First-principles data

[PBE+D3(BJ)] InGa3Se2S2 (P3m1), at 6 GPa: lattice parameter along the a axis = 3.628 Å, lattice constant c = 14.97 Å, crystal density = 5.313 g/cm^3, average nearest-neighbor distance ⟨dNN⟩ = 2.405 Å, shortest bond length from In to its first coordination sphere = 2.464 Å, longest In–neighbour distance in the first coordination sphere = 2.554 Å
[LDA] rhombohedral aluminum indium gallium sulfide AlInGa2S6 (R3), -1.5% strain applied along the [11-20] axis: lattice parameter along the a axis = 6.183 Å, lattice constant c = 16.70 Å, crystal density = 4.313 g/cm^3, average nearest-neighbor distance ⟨dNN⟩ = 2.379 Å, shortest bond length from In to its first coordination sphere = 2.484 Å, longest In–neighbour distance in the first coordination sphere = 2.688 Å
[PBEsol] titanium aluminum carbide 312 MAX phase, +3% strain applied along the [0001] axis: lattice parameter along the a axis = 3.038 Å, lattice constant c = 19.06 Å, crystal density = 4.244 g/cm^3, average nearest-neighbor distance ⟨dNN⟩ = 2.231 Å, shortest bond length from Al to its first coordination sphere = 2.954 Å, longest Al–neighbour distance in the first coordination sphere = 3.038 Å [observed: unstrained Ti3AlC2 (312 MAX phase, P63/mmc): density 4.2 g/cm³; unstrained Ti3AlC2 (P63/mmc): a = 3.07 Å (powder, X-ray diffraction)]
[r2SCAN] 2H-silicon carbide (P6_3mc), (0001)-plane biaxial strain: +1.5%: lattice parameter along the a axis = 3.121 Å, lattice constant c = 5.036 Å, crystal density = 3.134 g/cm^3, average nearest-neighbor distance ⟨dNN⟩ = 1.900 Å, shortest bond length from C to its first coordination sphere = 1.900 Å, longest C–neighbour distance in the first coordination sphere = 1.905 Å [observed: unstrained SiC (2H wurtzite, P63mc): density 3.2 g/cm³ (single crystal, X-ray density, X-ray diffraction); unstrained SiC (2H, P63mc): a = 3.08 Å (approximate value)]
[PBE+D3(BJ)] trigonal Mo2S2SeTe (P3m1): lattice parameter along the a axis = 3.258 Å, lattice constant c = 12.61 Å, crystal density = 6.625 g/cm^3, average nearest-neighbor distance ⟨dNN⟩ = 2.499 Å
[PBE] Y3Si6N11 (P4bm), at 4.5 GPa: lattice parameter along the a axis = 9.861 Å, lattice constant c = 4.834 Å, crystal density = 4.163 g/cm^3, average nearest-neighbor distance ⟨dNN⟩ = 1.812 Å, shortest bond length from N to its first coordination sphere = 1.673 Å, longest N–neighbour distance in the first coordination sphere = 1.750 Å
[PBEsol] NbTi3Si4 (Pmmm), -2.4% biaxial strain in the (001) plane: lattice parameter along the a axis = 3.464 Å, unit cell dimension b = 4.210 Å, lattice constant c = 7.753 Å, crystal density = 5.124 g/cm^3, average nearest-neighbor distance ⟨dNN⟩ = 2.589 Å, shortest bond length from Si to its first coordination sphere = 2.571 Å
[PBEsol] orthorhombic LaCu4Ni intermetallic (Cmmm): lattice parameter along the a axis = 5.071 Å, unit cell dimension b = 8.814 Å, lattice constant c = 3.993 Å, crystal density = 8.407 g/cm^3, average nearest-neighbor distance ⟨dNN⟩ = 2.546 Å, shortest bond length from Cu to its first coordination sphere = 2.462 Å
[PBE+D3(BJ)] MoSTe (Cm), +4.5% uniaxial strain along [001]: lattice parameter along the a axis = 13.35 Å, unit cell dimension b = 3.301 Å, lattice constant c = 5.983 Å, crystal density = 6.584 g/cm^3, average nearest-neighbor distance ⟨dNN⟩ = 2.512 Å, shortest bond length from S to its first coordination sphere = 2.413 Å
[PBE] tetragonal SrCa3Hg2Sn2 intermetallic (P-4m2), +1.5% strain applied along the [001] axis: lattice parameter along the a axis = 5.521 Å, lattice constant c = 7.849 Å, crystal density = 5.876 g/cm^3, average nearest-neighbor distance ⟨dNN⟩ = 3.362 Å, shortest bond length from Sn to its first coordination sphere = 3.343 Å, longest Sn–neighbour distance in the first coordination sphere = 4.089 Å
[PBEsol] tetragonal MnFe2Ni9 intermetallic (P4/mmm): lattice parameter along the a axis = 3.496 Å, lattice constant c = 10.48 Å, crystal density = 9.007 g/cm^3, average nearest-neighbor distance ⟨dNN⟩ = 2.457 Å, shortest bond length from Fe to its first coordination sphere = 2.449 Å, longest Fe–neighbour distance in the first coordination sphere = 2.472 Å
[PBEsol] cubic WHfEuKO6 (F-43m), under an applied pressure of 4.5 GPa: lattice parameter along the a axis = 7.962 Å, crystal density = 8.545 g/cm^3, average nearest-neighbor distance ⟨dNN⟩ = 2.123 Å, shortest bond length from Hf to its first coordination sphere = 2.045 Å, longest Hf–neighbour distance in the first coordination sphere = 2.045 Å, ΔV/V = -2.213 %
[r2SCAN] rhombohedral Pd3Cu3Sn2 intermetallic (R-3m), under an applied pressure of 8 GPa: lattice parameter along the a axis = 4.306 Å, lattice constant c = 21.48 Å, crystal density = 10.80 g/cm^3, average nearest-neighbor distance ⟨dNN⟩ = 2.606 Å, shortest bond length from Pd to its first coordination sphere = 2.617 Å, longest Pd–neighbour distance in the first coordination sphere = 3.055 Å
[PBE] BaAl2ZrO6 (R32): lattice parameter along the a axis = 5.401 Å, lattice constant c = 13.32 Å, crystal density = 5.603 g/cm^3, average nearest-neighbor distance ⟨dNN⟩ = 2.017 Å, shortest bond length from Zr to its first coordination sphere = 2.073 Å, longest Zr–neighbour distance in the first coordination sphere = 2.073 Å
[PBE] Cu4Mn (R-3m), at 4.5 GPa: lattice parameter along the a axis = 2.538 Å, lattice constant c = 31.44 Å, crystal density = 8.778 g/cm^3, average nearest-neighbor distance ⟨dNN⟩ = 2.538 Å, mean distance between the copper site and the 12 closest atoms = 2.546 Å
[PBE] delafossite RhCuO2 (R-3m), (0001)-plane biaxial strain: +1.2%: lattice parameter along the a axis = 3.160 Å, lattice constant c = 17.00 Å, crystal density = 6.726 g/cm^3, average nearest-neighbor distance ⟨dNN⟩ = 1.905 Å, shortest bond length from O to its first coordination sphere = 1.849 Å, longest O–neighbour distance in the first coordination sphere = 2.073 Å [observed: unstrained RhCuO2 (R-3m): a = 3.082, c = 17.094 Å (powder X-ray diffraction at room temperature)]